First-principles data

PBEsol predicts that hexagonal Na3Sb in P63/mmc has a lattice constant a of 5.308 Å, a lattice parameter c of 9.437 Å, a calculated density of 2.751 g/cm³, a mean nearest-neighbour distance of 3.102 Å and a shortest interatomic distance d_min of 3.065 Å. Experiment gives it a = 5.366 Å and a density of 2.67 g/cm³ (hexagonal, calculated density). PBEsol gives BN in P6̄m2 (remark: doubtful) a hole effective mass mh* harmonically averaged over directions of 0.904 m₀. PET-OMAD-S (machine-learned potential) gives ordered Zr₀.₅Ti₀.₅O₂ in I4̄m2 an atomic volume of 12.7 Å³ per atom. PBE gives KCoNiIn₉ in P6̄m2 a density of electronic states g(E) within roughly 0.4 eV on either side of the Fermi level of 0.378 states/eV per atom and an enthalpy of mixing ΔH_mix from the P6/mmm end members KCo₂In₉ and KNi₂In₉ of 1.992 meV atom⁻¹. MACE-MPA-0 (machine-learned potential) gives YMn₆Sn₃SiGe₂ in P6̄m2 a ΔEf of -0.26 eV/atom. r2SCAN gives Li₄Mg₂Ag₈ZnCd in P2/m a density of electronic states g(E) within roughly 0.4 eV on either side of the Fermi level of 0.295 states/eV per atom. MACE-MPA-0 (machine-learned potential) gives a neutral O vacancy (site 2 of 6) in Zr3HfO8 in Amm2 (24-atom cell, from the pure elements) an energy of formation of 5.71 eV. PBEsol gives a neutral vacancy on the Y sublattice in CsCl-type YRh (32 atoms/cell) a density of electronic states g(E) within roughly 0.4 eV on either side of the Fermi level of 0.448 states/eV per atom. HSE06@PBE gives a sheet of BiSb5Se2Te7 in Cm (1 layer) a calculated band gap of 1.00 eV. LDA gives the (10-10) surface of WN in P63mc (5.1 Å film) a density of electronic states g(E) within roughly 0.4 eV on either side of the Fermi level of 0.789 states/eV per atom. PET-MAD-S 1.6+D3(BJ) (machine-learned potential) predicts that the (11-20) surface of CuPt-ordered InGaSb2 in R3m (4.5 Å film) has a surface energy γ of 0.52 J m-2. LDA predicts that B incorporated on the N sublattice (next to 3 Mo and 3 Ti) in TiMo₃N₄ in P3̄m1 (25% B-doped, under +2% (0001) epitaxial strain) has a density of electronic states g(E) within roughly 0.4 eV on either side of the Fermi level of 0.446 states/eV per atom. PW91 gives the Bi₂O₂Se (1 0 1) surface in I4/mmm (film thickness 11.1 Å) (remark: doubtful: it includes the strain energy of another functional's geometry) a surface energy γ of 0.56 J m-2. PBE predicts that a neutral vacancy on the Ge sublattice (next to 1 Ge and 3 Si) in ordered Ge₀.₂₅Si₀.₇₅ in P3m1 (36 atoms/cell) (remark: doubtful) has a net spin magnetic moment per cell of 0.317 Bohr magnetons and a highest spin moment of any atom of 0.024 Bohr magnetons. r2SCAN gives a neutral vacancy on the O sublattice (4-fold site) in LaYO₃ in P3m1 (30-atom cell, chemical potentials of the pure elements) an energy of formation of 7.08 eV. MACE-MPA-0 (machine-learned potential) predicts that the B20 MnGe (0 0 1) surface (film thickness 4.8 Å) has a surface energy γ of 1.12 J m-2.